trigonal La₃O₆Y (P3m1) by LAK => calculated E_gap 4.45 eV
orthorhombic Al₈MoTi₃ (Imm2), uniaxial ε_[100] = -3%, ε⊥ = 0 by GGA-PBEsol => calculated E_gap 0.00 eV
KTaO3 (Pm-3m), -2% biaxial strain in the (001) plane by GW (G0W0@PBE) => calculated E_gap 3.26 eV; vs measured: unstrained KTaO3 (perovskite, cubic, Pm-3m): band gap = 3.62 eV (286 K, second of two analyses, Faraday effect)
hexagonal Tl₂CO₃ (thallous carbonate) (P6₃/mcm) by GGA-PBEsol => calculated E_gap 0.40 eV
cubic Ba₂BiO₆Ta (Fm-3m), +0.8% (001) biaxial strain by HSE => calculated E_gap 3.79 eV; vs measured: Ba2BiO6Ta (R-3): band gap = 3.2 eV (film, 40 nm, optical absorption)
tetragonal Al₂NbRu₄Ti (P4/mmm) by r²SCAN => calculated E_gap 0.00 eV
monoclinic ordered CuIn₀.₅Ga₀.₅O₂ (P2/m) by GW (G0W0@PBEsol) => calculated E_gap 1.68 eV
orthorhombic AlGa₂N₃ (Imm2) by GGA-PBE => calculated E_gap 2.28 eV; vs measured: AlGa2N3 (alloy, P63mc): band gap = 4.09 eV (film, photoluminescence peak)